Calculated properties

At the PBE level, Hg$_6$ZrMg (space group P$\bar{6}$m2) shows a density of 12.24 g/cm³, a mean distance to the nearest neighbour of 3.063 Å, a lattice constant a of 6.487 Å, a lattice constant c of 4.912 Å and a mean distance from the Zr site to its 12 nearest neighbours of 3.155 Å. According to GW (G0W0 from PBE), wurtzite CuCl (space group P63mc) has a calculated smallest direct gap of 1.448 eV. In experiments on CuCl (γ, F-43m), the band gap is 3.39 eV. At the PBEsol level, tetragonal BaTiO3 (space group P4mm) shows a formation energy of -3.2 eV per atom. As measured, it has a formation enthalpy of -1660 kJ/mol (298 K, Barin's thermochemical tables). At the PET-OMAD-S (machine-learned potential) level, Sn$_3$Si (space group P$\bar{4}$m2) (uniaxially strained by +0.8% along [110]) shows a volume of 31 Å³ per atom. According to PBEsol, GeSi7 (space group Amm2) (-0.5% uniaxial strain along [001]) has a lowest optical phonon at the zone centre (negative if imaginary) of 82.42 cm⁻¹. At the PW91 level, BiGaO$_4$ (space group P3$_1$21) (+3% biaxial strain in (0001), no Poisson relaxation) shows a calculated band gap of 1.0 eV. According to PBE, Mn$_3$Mo$_2$VC$_4$ (space group Amm2) has a lattice constant a of 3.493 Å, a lattice constant b of 7.285 Å and a lattice constant c of 7.324 Å. At the PBEsol level, antiperovskite RhFe$_3$N (+1% equibiaxial strain in (001)) shows a magnetic moment of 1.6 μB per atom. Measurements on unstrained RhFe3N (Pm-3m) find a net moment of 1.66 μB/atom (from the saturation magnetisation). At the PBEsol level, B27 TiSi shows a lattice constant a of 6.452 Å, a lattice constant b of 3.623 Å, a lattice constant c of 4.964 Å, a density of 4.348 g/cm³, a mean distance to the nearest neighbour of 2.468 Å and a shortest distance from Si to its first shell of neighbours of 2.391 Å. Experimentally, it has a = 6.55, b = 3.64, c = 4.99 Å (published cell of synthetic TiSi, on the paper's own axes) and a density of 4.24 g/cm³ (yeite, FeB type, single crystal, calculated from EBSD cell and empirical formula). According to Stillinger-Weber (force field), Cd4SeTe3 (space group Pmm2) has a volume of 32 Å³ per atom. According to MACE-MPA-0 (machine-learned potential), SrMn2O4 (space group C2/c) has a volume of 13 Å³ per atom. At the MACE-MPA-0 (machine-learned potential) level, TaNb$_2$CN$_2$ (space group P3m1) shows an elastic constant C44 of 81.55 GPa, a Poisson's ratio (Hill average) of 0.333, a longitudinal speed of sound in a polycrystal of 7.108 km/s, a transverse speed of sound in a polycrystal of 3.557 km/s and an elastic Debye temperature of 531.3 K.